First-principles data

Experiment gives unstrained BiFeO3 (rhombohedrally distorted perovskite, R3c) an ordered moment of 4.11 μB (single crystal, for Fe). At the mBJ level, tetragonal BFO ((001) in-plane biaxial strain of -0.8%) shows a maximum local spin moment of 3.982 μ_B.
At the PBEsol level, InGa₃O₆ (R3) ((0001) in-plane biaxial strain of +1.2%) shows an effective mass of electrons of 0.19 m_0.